At the HSE06 hybrid DFT level, beta-HgS [F-43m] shows a calculated smallest direct gap of 0.254 eV. Experiment gives HgS (F-43m) an optical gap of 0.54 eV (film, absorption edge from transmission and reflection).